Compound, Symmetry, System, Method, Remark, Result, experiment
Sc₂Ni₆Ga₅, Pm3̄, -, r2SCAN, -, mean atomic volume 13 Å3/atom, -
Li5MgMnN4, Pmmn, -, r2SCANh, -, mean atomic volume 9 Å3/atom, -
Hf₅C₄O, C2/m, -, r2SCAN, -, magnetic moment per atom 0.0 μ_B/atom, -
BaMgGeTe₄, I4̄, -, r2SCAN+rVV10, -, modulus of rigidity 14 GPa; Young modulus 34 GPa, -
FrNdZnPo₃, Cmcm, -, r2SCAN+rVV10, -, ρ 7.34 g cm⁻³, -
SrWBS5, Pc, -, r2SCAN, -, computed direct gap Eg^dir 1.82 eV, -
MnPdGe, Pnma, -, r2SCAN, the magnetic order is undecided, largest atom-resolved magnetic moment 3.95 μ_B; magnetization 0.00 T; magnitude of the spin polarization at the Fermi level 0.00 %; energy of the lowest non-ferromagnetic order relative to the ferromagnetic state -3 meV per magnetic atom, "MnPdGe (P-62m): saturation moment per atom = 1.167 μB (powder, 6 K, saturation magnetization)"
Mn₇SiO₁₆, Cmmm, -, r2SCAN+U, -, E(lowest collinear) − E(spin spiral) 1.5 meV per magnetic atom; spin rotation per unit length along the spiral propagation direction 241 ° per nm; spin-spiral period length 2π/q 15 Å; angle away from parallel or antiparallel alignment for the spiral's nearest rotating spins 69 °, -
dititanium trioxide (Ti₂O₃), Cmcm, -, r2SCAN+U, -, computed direct gap Eg^dir 1.39 eV, -
Rb5ZnGeBr3, P-62m, -, r2SCAN, -, mean atomic volume 49 Å3/atom, -
Cu₄ZrO₄, P1, -, r2SCAN, -, mean atomic volume 11 Å3/atom, -
Zn2AuInO4, R3m, "species: O2, start: crystal", r2SCAN, -, first-stage gravimetric O₂ release capacity 1.6 %, -
La₂PdAgBi₄, Pccm, -, r2SCAN+rVV10, -, ρ 10.04 g cm⁻³; cohesive energy Ec 4.02 eV/atom; density of states at the Fermi level 0.471 per eV per atom, -
K₃CuSb₂, P2₁, -, r2SCAN, -, mean atomic volume 35 Å3/atom, -
Fe2TiO5, Cmc21, -, r2SCAN+U, -, ΔHf -2.1 eV/atom, "Fe2TiO5 (pseudobrookite, Cmcm): formation enthalpy = -1753.5 kJ/mol (298 K)"
GdInO₂, P3̄m1, -, r2SCAN, -, computed band gap 0.0 eV, -